DFT results

BaMnNiAs2 (space group No. 119), parallel spin alignment
functional: PBEsol
calculated band-gap energy: 0.0 eV

PbSbSe2I (space group No. 12)
functional: HSE06
calculated band-gap energy: 1.3 eV

Y6ScInN8 (space group No. 10), (100)-plane biaxial strain: -1.5%
functional: vdW-DF-cx
calculated band-gap energy: 0.4 eV

Ti3AuIn2 (space group No. 123), (001)-plane biaxial strain: +3%
functional: optB88-vdW
calculated band-gap energy: 0.0 eV

Pt7Ge2Si2 (space group No. 156)
functional: r2SCAN
calculated band-gap energy: 0.0 eV

magnesium hexafluorostannate (space group No. 225), lattice parameters set to MgTiF6 values
functional: PBEsol
calculated band-gap energy: 5.5 eV

YHf2NbO8 (space group No. 119)
functional: RS-DDH
calculated band-gap energy: 4.6 eV

Hf3Si3N8 (space group No. 146), (0001)-plane biaxial strain: +3%
functional: HSE06@PBE
calculated band-gap energy: 4.0 eV

PdRu6Sn4 (space group No. 156), external pressure of 6 GPa
functional: vdW-DF2
calculated band-gap energy: 0.0 eV

Sr3HfMn2O9 (space group No. 164)
functional: SCAN0
calculated band-gap energy: 4.2 eV

PbSiGe2 (space group No. 38), lattice parameters set to SnSiGe2 values
functional: r2SCAN+rVV10
calculated band-gap energy: 0.0 eV

Sr2CdSeO6 (space group No. 225), lattice parameters set to Ba2CdSeO6 values
functional: PBEsol
calculated band-gap energy: 0.0 eV

Ca3ScAu4 (space group No. 123)
functional: HSE06
calculated band-gap energy: 0.0 eV

RuAg3Co2 (space group No. 156), lattice parameters set to RuNi3Co2 values
functional: r2SCAN
calculated band-gap energy: 0.0 eV

scheelite-type calcium tungstate, (100)-plane biaxial strain: +2%
functional: HSE06
calculated band-gap energy: 5.5 eV

U3O8 (space group P-31m), +3.6% shear strain between [1-100] and [11-20]
functional: HSE06
remark: doubtful
calculated band-gap energy: 0.6 eV
measured: U3O8 (Amm2): band gap 1.89 eV (film, UV-vis spectroscopy)